Simulation summary

| crystal | symmetry | case | measured | theory | remark | work function [eV] |
|---|---|---|---|---|---|---|
| CoNiGeSi | Pmc21 | (010) surface, 11.8 Å film | - | DFT-PBEsol | - | 4.36 |
| TaC | - | (001)-cut slab, thickness of about 11 Å, with substitution of the outermost Ta by V | - | DFT-PBEsol | - | 4.46 |
| orthorhombic C | Fmmm, orthorhombic | two-dimensional crystal, thickness 1 layer | C (graphene, P63/mmc): work function 4.6 eV (monolayer) | DFT-r2SCAN | - | 4.27 |
| (11-20)-oriented hexagonal CrMo3C2N2 surface | P-6m2, hexagonal | 5.6 Å thick layer | - | DFT-r2SCAN | doubtful | 4.10 |
| (100)-oriented orthorhombic TiNbO4 surface | Cmmm, orthorhombic | 10.0 Å thick layer | - | optB88-vdW | - | 5.14 |
| (110)-oriented tetragonal WMoN surface | I41md, tetragonal | 7.5 Å thick layer | - | DFT-PBE | - | 4.23 |
| Pd2Ni3 | - | (100) film, about 7 Å thick ({211} on the underlying cubic axes), with Au for the outermost Pd | - | DFT-PBE | - | 4.85 |
| (001)-oriented orthorhombic NbIrGe surface | Pnma, orthorhombic | 7.5 Å thick layer | - | DFT-PBE | - | 4.46 |
| InSb3Te6 | - | chlorine replacing tellurium (site 5 of 6) in a sheet, 1-in-12 replacement | - | DFT-PBEsol | doubtful | 4.62 |
| ordered BiSbSe0.5Te2.5 | - | arsenic replacing tellurium (next to 1 Bi and 2 Sb) in a sheet, 20% As substitution | - | DFT (LDA) | doubtful | 5.29 |
| ZrSeS2 | - | tantalum replacing zirconium (next to 4 S and 4 Se) in a sheet, 1-in-8 replacement | - | DFT-PBEsol | doubtful | 5.11 |
| CdIn2 | C2/m | (001) surface, 7.6 Å film | - | DFT-PBE | - | 4.01 |
| (010)-oriented orthorhombic NbW2Mo2 surface | Fmm2, orthorhombic | 6.7 Å thick layer | - | DFT-PBEsol | - | 4.82 |
| Mo3NbV2S12 | - | two-dimensional crystal | - | DFT (LDA) | - | 6.22 |
| (10-10)-oriented alpha-Y surface | - | 18.7 Å thick layer | Y (P63/mmc): work function 3.1 eV (photoelectric measurement) | r2SCAN+rVV10 | - | 3.46 |
| PbSe | - | (001) film, about 9 Å thick, with Mg for the outermost Pb | - | DFT (LDA) | - | 5.08 |
| Ru | - | (0001) film, about 9 Å thick, with Rh for the outermost Ru | - | DFT-PBEsol | - | 5.37 |
| ZrTe2 | P-3m1 | sheet, 3 layers | - | DFT (LDA) | - | 5.14 |
| ordered Bi2S1.5Te1.5 | - | iodine replacing sulfur (3-fold site) in a sheet, 1-in-6 replacement | - | DFT-PBEsol | doubtful | 4.57 |
| (010)-oriented orthorhombic Cu2GeSe3 surface | - | 17.8 Å thick layer | - | DFT-PBE | - | 4.81 |
| (100)-oriented monoclinic TaAsP surface | C2/m, monoclinic | 8.0 Å thick layer | - | DFT-r2SCAN | - | 5.07 |
| (10-10)-oriented trigonal TaMoN2 surface | P-3m1, trigonal | 5.0 Å thick layer | - | DFT-PBEsol | - | 4.72 |
| (110)-oriented orthorhombic RuCuAl2 surface | Cmme, orthorhombic | 4.3 Å thick layer | - | DFT-PBE | - | 4.64 |
| CuSnO2 | - | Ag substituting for Cu in a sheet, 25% Ag | - | DFT-PBE | doubtful | 5.27 |
| Sn2GeTe3Se3 | - | two-dimensional crystal | - | DFT-PBE | doubtful | 5.16 |
| Cu2Al3 | - | (010) film, about 9 Å thick ({331} on the underlying cubic axes), with In for the outermost Al | - | optB88-vdW | - | 3.97 |
| (11-20)-oriented hexagonal TiNb4AlC2 surface | P-6m2, hexagonal | 7.7 Å thick layer | - | DFT-PBEsol | - | 3.53 |
| (110)-oriented cubic ZnPb surface | Pm-3m, cubic | 15.5 Å thick layer | - | WC | - | 3.84 |
| ordered Ba0.5Sr0.5 | - | (010)-cut slab, ~13 Å slab cut parallel to {110} of the cubic parent structure, with K occupying the outermost Ba sites | - | DFT-PBE | - | 2.34 |
| Pt | Fm-3m | (110) surface, 5.6 Å film | work function 5.5 eV (single crystal, (110) face) | DFT-r2SCAN | - | 5.55 |
| (100)-oriented monoclinic GaAl6 surface | C2/m, monoclinic | 4.7 Å thick layer | - | DFT-PBEsol | - | 4.18 |
| (100)-oriented tetragonal BaCu2PAs surface | I4mm, tetragonal | 8.2 Å thick layer | - | DFT-PBEsol | - | 4.10 |